Simulation summary

Compound & Symmetry & Case & measured & Theory & Remark & Result \\
\hline
CuNi$_{4}$GaSe$_{8}$ & F$\bar{4}$3m, cubic & - & - & PBE & - & density of states within about 0.4 eV of the Fermi level 0.585 states/eV per atom \\
Zr$_{3}$N & R$\bar{3}$c, rhombohedral & -2.25% (0001) biaxial strain, out-of-plane dimension fixed & - & PBEsol & - & mean distance to the nearest neighbour 2.219 Å; shortest distance from N to its first shell of neighbours 2.219 Å; longest distance from N to its first shell of neighbours 2.219 Å \\
PdSn & Pnma & +1% biaxial strain in the (100) plane & PdSn (Pnma): a = 6.13, b = 3.87, c = 6.32 Å (diffraction, on the paper's own axes) & r2SCAN & - & lattice constant a 6.078 Å; lattice constant b 3.957 Å; lattice constant c 6.540 Å; density 9.506 g/cm³; mean distance to the nearest neighbour 2.669 Å; shortest distance from Pd to its first shell of neighbours 2.669 Å \\
SnC & P6$_{3}$mc, hexagonal & (0001)-plane biaxial strain: +2% & - & PBEsol & - & hole mass (harmonic mean over directions) 0.183 m_e; energy relative to the unstrained cell 11.97 meV/atom; mean in-plane stress, positive in tension 6.132 GPa \\
HfZr & P$\bar{6}$m2, hexagonal & -4.5% (0001) biaxial strain, out-of-plane dimension fixed & - & WC & - & density of states within about 0.2 eV of the Fermi level 1.015 states/eV per atom; mean Fermi velocity 3.243 10⁵ m/s \\
Cu$_{2}$InAlO$_{4}$ & C2/m, monoclinic & (001)-plane biaxial strain: +0.5% & - & r2SCAN & doubtful & hole mass (harmonic mean over directions) 2.890 m_e \\
TiSSe & - & sheet & - & PBE & - & work function 5.47 eV \\
palmierite-type Ba$_{3}$Nb$_{2}$O$_{8}$ & R$\bar{3}$m, rhombohedral & +1.5% strain applied along the [1$\bar{1}$00] axis & - & MACE-MPA-0 (machine-learned potential) & - & energy relative to the unstrained cell 0.050 meV/atom; uniaxial stress, positive in tension 0.234 GPa \\
Ba$_{2}$AsTaO$_{6}$ & P4/mmm, tetragonal & - & - & r2SCAN & - & volume 14.1 Å³ per atom \\
Ge$_{5}$SiP$_{6}$ & - & 2D sheet, in-plane strain: +4.8%, biaxial & - & HSE06+D3(BJ) & - & electron affinity 4.11 eV \\
greenockite (CdS) & - & +3% (0001) biaxial strain, out-of-plane dimension fixed & CdS (F-43m): highest zone-centre phonon 246 cm⁻¹ (film, 4.1 nm, 100 K, in situ resonant Raman) & Stillinger-Weber (force field) & without LO-TO splitting & highest zone-center phonon frequency 364 cm⁻¹ \\
Ni3Sn4 & C2/m & -0.8% biaxial strain in the (010) plane & Ni3Sn4 (C2/m): a = 12.214, b = 4.06, c = 5.219 Å (diffraction, on the paper's own axes); unstrained Ni3Sn4 (C2/m): density 8.65 g/cm³ (298 K) & PBEsol & - & lattice constant a 12.00 Å; lattice constant b 4.063 Å; lattice constant c 5.138 Å; density 8.944 g/cm³; mean distance to the nearest neighbour 2.558 Å; shortest distance from Ni to its first shell of neighbours 2.499 Å \\